When NbBiLi2O6 (R-3, No. 148) ((0001)-plane biaxial strain: +0.5%) is calculated with HSE06@PBE, the computed band gap is 2.67 eV. When NbTaN2 (C2/m, No. 12) ((001)-plane biaxial strain: -1.5%) is calculated with DFT (PBEsol), the computed band gap is 0.00 eV. When Ga4TeSe2S (P3m1) is calculated with GW (G₀W₀@PBE), the computed band gap is 1.34 eV. When tetragonal lanthanum oxyfluoride (P4/nmm, No. 129) is calculated with DFT (PBEsol), the computed band gap is 4.66 eV. We ran RPBE on Au2InN (P4/mmm, No. 123) and found that its computed band gap is 0.00 eV. Experimentally, unstrained CaF2 (Fm-3m) has a band gap of 12.0 eV. We ran HSE06@PBE on fluorite calcium fluoride ((001)-plane biaxial strain: +2.4%) and found that its computed band gap is 9.16 eV. When In3AlN4 (Cm) is calculated with HSE06@PBE, the computed band gap is 1.37 eV. When In2Al4As4BiP (P3m1, No. 156) (under 6 GPa pressure) is calculated with DFT (PBEsol), the computed band gap is 0.00 eV.